Task: estimate the r2SCAN meta-GGA result for Nb₃Ru₂V₃ (space group C2/m, monoclinic) ((2,2) superlattice).
Answer: average distance from Nb to its 8 nearest neighbors 2.733 Å and average distance from V to its 8 nearest neighbors 2.653 Å

Task: estimate the DFT (PBEsol) result for ordered Cs₀.₅Rb₁.₅PtBiSb (space group Cm, monoclinic) ((2,2) superlattice) (remark: doubtful: it relaxed to a cell whose proportions differ from the given one's by over 8%).
Answer: atomic volume 35 Å³ per atom

Q: What does HSE06 hybrid DFT give for NiPt₄Ru (space group Amm2, orthorhombic)?
A: The computed electronic band gap is 0.0 eV.

Task: estimate the HSE06 hybrid DFT result for NiSi2 (space group Fm-3m).
Answer: atomic volume 13 Å³ per atom
In the lab, it shows a volume of 13.17 Å³/atom (diffraction).

Q: What does r2SCAN meta-GGA give for AsCaHMn (space group P4/nmm, tetragonal)?
A: The magnetic moment is 0.6 Bohr magnetons per atom.

Task: estimate the r2SCAN meta-GGA result for TiSnS4 (space group Imma) (1 + 1 superlattice).
Answer: atomic volume 22 Å³ per atom

Q: What does DFT (PBEsol) give for Cu₂LuScSi₂ (space group P6̄m2, hexagonal) ((2,2) superlattice)?
A: The formation energy per atom is -0.7 eV per atom.

Q: What does r2SCAN50 give for BaBrHO (space group P6₃mc, hexagonal)?
A: The computed electronic band gap is 8.5 eV.

Q: What does r2SCAN meta-GGA give for Al₂PtRh₂Ti₂ (space group R3m, rhombohedral) ((1,1) superlattice)?
A: The atomic volume is 16 Å³ per atom.

Task: estimate the HSE06 hybrid DFT result for Pd₄W (space group I4/m, tetragonal).
Answer: computed electronic band gap 0.0 eV

Task: estimate the rVV10 result for HNbSSe (space group P3m1, trigonal) ((3,3) superlattice).
Answer: computed electronic band gap 1.3 eV

Task: estimate the r2SCAN meta-GGA result for AgCO₃ (space group R3̄c, rhombohedral).
Answer: formation energy per atom -0.9 eV per atom

Task: estimate the DD-PBE0 result for post-perovskite GeMgO₃.
Answer: computed electronic band gap 5.6 eV
When GeMgO3 (Pbca) is measured, the optical gap is 5.68 eV (polycrystal, 295 K, diffuse reflectance).

Q: What does DFT (PBEsol) give for GdLuTi4Ir4 (space group P4/nmm) (2 + 2 superlattice)?
A: The atomic volume is 19 Å³ per atom.

Task: estimate the vdW-DF3-opt2 result for Pd2TeSeS2 (space group P21) (2 + 2 superlattice) (remark: doubtful: it includes the strain energy of another functional's geometry).
Answer: formation energy per atom -0.3 eV per atom

Q: What does DFT (PBEsol) give for Y2AlSn2 (space group Immm)?
A: The computed electronic band gap is 0.0 eV.

Q: What does DFT (PBEsol) give for ordered YSi₁.₅Ge₁.₅ (space group Amm2, orthorhombic) ((1,1) superlattice)?
A: The formation energy per atom is -0.5 eV per atom.

Q: What does HSEsol give for marcasite N₂Os?
A: The computed electronic band gap is 0.0 eV.

Task: estimate the r2SCAN meta-GGA result for CaPb₂Te₃ (space group Immm, orthorhombic).
Answer: me* 0.17 m_0

Task: estimate the DFT (PBEsol) result for TiCo2Si (space group Fm-3m).
Answer: electronic density of states near the Fermi level (within about 0.4 eV) 0.590 states/eV per atom, spin polarisation in the vicinity of the Fermi level -4.04 % and largest local spin magnetic moment μ_spin 0.989 μ_B

Q: What does r2SCAN meta-GGA give for Gd2VAsO8 (space group Pmma) (2 + 2 superlattice)?
A: The largest local spin magnetic moment μ_spin is 6.754 μ_B.

Task: estimate the r2SCAN meta-GGA result for Ir2Rh4Al3Ga3 (space group Pmmm) (1 + 1 superlattice).
Answer: electronic density of states near the Fermi level (within about 0.4 eV) 0.337 states/eV per atom

Task: estimate the DFT (PBEsol) result for GeAs (space group I4mm).
Answer: formation energy per atom 0.0 eV per atom

Task: estimate the SevenNet-l3i5 (machine-learned potential) result for Fe2Co2Ni3Pd3 (space group Pc) (2 + 2 superlattice).
Answer: arithmetic mean of the Voigt and Reuss shear moduli 65.60 GPa, E_VRH 172.1 GPa, Poisson's ratio from the Hill-averaged bulk and shear moduli 0.312, vL (polycrystal) 5.005 km/s, polycrystalline transverse sound velocity 2.616 km/s and ΘD (elastic) 374.9 K

Q: What does HSE06 hybrid DFT give for Cu3Au-type MnNi₃?
A: The magnetic moment is 1.4 Bohr magnetons per atom.
Measurements on it find a saturation moment per atom of 1.1 μB (Cu3Au type, 0 K, ordered).

Q: What does r2SCAN meta-GGA give for ordered Cs₀.₅Na₀.₅ZnAs₀.₅P₀.₅ (space group P4mm, tetragonal) ((1,1) superlattice)?
A: The computed electronic band gap is 0.7 eV.

Task: estimate the DFT (PBEsol) result for CInOY (space group P6₃mc, hexagonal).
Answer: atomic volume 15 Å³ per atom

Q: What does HSE06 hybrid DFT give for CoFeGeSiY (space group P4̄m2, tetragonal) ((1,1) superlattice)?
A: The electronic density of states near the Fermi level (within about 0.4 eV) is 0.322 states/eV per atom.

Task: estimate the DFT-LDA result for CaScCuSe3 (space group P21/m) (remark: doubtful: it includes the strain energy of another functional's geometry).
Answer: formation energy per atom -1.5 eV per atom

Q: What does EV93 give for AgC₂N₃ (space group Cmcm, orthorhombic) (remark: doubtful)?
A: The orientationally averaged effective hole mass (harmonic average) is 1.220 m_0.

Q: What does HSE06 hybrid DFT give for AuC₄CuRb₂ (space group P4/mmm, tetragonal) ((3,3) superlattice)?
A: The computed electronic band gap is 2.9 eV.

Q: What does MACE-MPA-0 (machine-learned potential) give for ordered Hf₀.₅Zr₀.₅Te₀.₅Se₀.₅ (space group Pm, monoclinic) ((1,1) superlattice)?
A: The atomic volume is 22 Å³ per atom.